Computed values

TiCuNi₂ (R3m)
functional: PET-OMat-S (machine-learned potential)
remark: without LO-TO splitting
top optical phonon: 285 cm⁻¹

Ga₂S₃ (Imm2), at 4 GPa
functional: DFT-LDA
remark: without LO-TO splitting
top optical phonon: 411 cm⁻¹
experimental value: Ga2S3 (Cc) at ambient pressure: highest zone-centre phonon 407 cm⁻¹ (powder, Raman scattering)

SrTiO₃ (Imma), -2.4% biaxial strain in the (001) plane, other dimensions held
functional: DFT (PBE)
remark: without LO-TO splitting
top optical phonon: 840 cm⁻¹
experimental value: unstrained SrTiO3 (cubic perovskite, Pm-3m): highest zone-centre phonon 544 cm⁻¹ (single crystal, 300 K, infrared ellipsometry)

KLiAu2S2 (Amm2), +0.8% biaxial strain in the (001) plane
functional: r2SCAN+D3(BJ)-ATM
remark: without LO-TO splitting
top optical phonon: 337 cm⁻¹

RuNiSi₃ (I4mm)
functional: PET-OMat-S (machine-learned potential)
remark: without LO-TO splitting
top optical phonon: 417 cm⁻¹

HfZrMo₂O₈ (P2/m)
functional: CHGNet 0.3.0+D3(BJ) (machine-learned potential)
remark: without LO-TO splitting
top optical phonon: 625 cm⁻¹

Te-I, -2.25% biaxial strain in the (0001) plane
functional: rVV10
remark: without LO-TO splitting
top optical phonon: 121 cm⁻¹
experimental value: unstrained Te (trigonal, P3121): highest zone-centre phonon 140 cm⁻¹ (300 K, Raman scattering)

Sc2MgTl (Fm-3m)
functional: PET-OMat-S (machine-learned potential)
remark: without LO-TO splitting
top optical phonon: 238 cm⁻¹

KTlI₂ (P3̄m1)
functional: DFT (PBE)
remark: without LO-TO splitting
top optical phonon: 108 cm⁻¹

hcp Cu, +1% biaxial strain in the (0001) plane
functional: PET-OMAD-S (machine-learned potential)
remark: without LO-TO splitting
top optical phonon: 255 cm⁻¹

InBN₂ (P3m1)
functional: DFT (PBEsol)
remark: without LO-TO splitting
top optical phonon: 1136 cm⁻¹

InGaAsSb (R3m), +3.6% biaxial strain in the (0001) plane
functional: MACE-MPA-0 (machine-learned potential)
remark: without LO-TO splitting
top optical phonon: 196 cm⁻¹

CdHgZn₂S₄ (P3m1), at 2 GPa
functional: DFT (PBE)
remark: without LO-TO splitting
top optical phonon: 334 cm⁻¹

ordered In₀.₅Ga₀.₅Sb (P3m1)
functional: DFT (PBEsol)
remark: without LO-TO splitting
top optical phonon: 204 cm⁻¹

Sb₂Te₃ (R3̄m), at 1 GPa
functional: PBE+D3(BJ)
remark: without LO-TO splitting
top optical phonon: 170 cm⁻¹
experimental value: Sb2Te3 (rhombohedral, R-3m) at ambient pressure: highest zone-centre phonon 165 cm⁻¹ (Raman spectroscopy)

ordered Si₀.₅Ge₀.₅ (Pmma), -1.6% uniaxial strain along [001]
functional: PET-MAD-S 1.6 (machine-learned potential)
remark: without LO-TO splitting
top optical phonon: 485 cm⁻¹
experimental value: Si0.5Ge0.5 (diamond-type random alloy, Fd-3m): highest zone-centre phonon 490 cm⁻¹ (film, 300 K, Raman scattering)

trigonal Se (P3₂21)
functional: DFT (PBEsol)
remark: without LO-TO splitting
top optical phonon: 201 cm⁻¹
experimental value: highest zone-centre phonon 237 cm⁻¹ (trigonal, A1 mode, Raman scattering)

SbNb₂PO₁₀ (Pm)
functional: PET-OMAD-S (machine-learned potential)
remark: without LO-TO splitting
top optical phonon: 1012 cm⁻¹

TaVS₅ (I4mm)
functional: PET-OMAD-S (machine-learned potential)
remark: without LO-TO splitting
top optical phonon: 512 cm⁻¹

Ti4C3N (Pm-3m)
functional: PET-OMat-S (machine-learned potential)
remark: without LO-TO splitting
top optical phonon: 595 cm⁻¹

YScAlN₃ (P3m1)
functional: PET-MAD-S 1.6 (machine-learned potential)
remark: without LO-TO splitting
top optical phonon: 706 cm⁻¹

PbSiO₃ (Pm3̄m), on the lattice of PbGeO3
functional: DFT (PBEsol)
remark: without LO-TO splitting
top optical phonon: 449 cm⁻¹

Li2AuGe (F-43m), on the lattice of Li2AuSn
functional: DFT (PBEsol)
remark: without LO-TO splitting
top optical phonon: 325 cm⁻¹

ordered Ba₀.₂₅Sr₀.₇₅F₂ (Pm3̄m)
functional: DFT (PBE)
remark: without LO-TO splitting
top optical phonon: 344 cm⁻¹

Ag₂NiSn (Pm)
functional: DFT (PBEsol)
remark: without LO-TO splitting
top optical phonon: 201 cm⁻¹

ordered Ga₀.₅Al₀.₅N (P3m1)
functional: MACE-MPA-0 (machine-learned potential)
remark: without LO-TO splitting
top optical phonon: 698 cm⁻¹

Zn3Pt3Si2 (Pmmm)
functional: MACE-MPA-0 (machine-learned potential)
remark: without LO-TO splitting
top optical phonon: 219 cm⁻¹

W3Co2Ni (P-3m1)
functional: SevenNet-0 (machine-learned potential)
remark: without LO-TO splitting
top optical phonon: 257 cm⁻¹

K₂SnGeO₄ (C2)
functional: DFT-LDA
remark: without LO-TO splitting
top optical phonon: 682 cm⁻¹

Ta2Nb3MoC6 (P3m1)
functional: PET-OMat-S (machine-learned potential)
remark: without LO-TO splitting
top optical phonon: 650 cm⁻¹

LiNaO (P4/nmm), -2.4% biaxial strain in the (001) plane, other dimensions held
functional: DFT (PBEsol)
remark: without LO-TO splitting
top optical phonon: 616 cm⁻¹

wurtzite BP (P6₃mc), at 7.5 GPa
functional: GFN1-xTB (tight binding)
remark: without LO-TO splitting
top optical phonon: 826 cm⁻¹
experimental value: BP (zinc blende, F-43m) at ambient pressure: highest zone-centre phonon 794 cm⁻¹ (300 K, Raman scattering)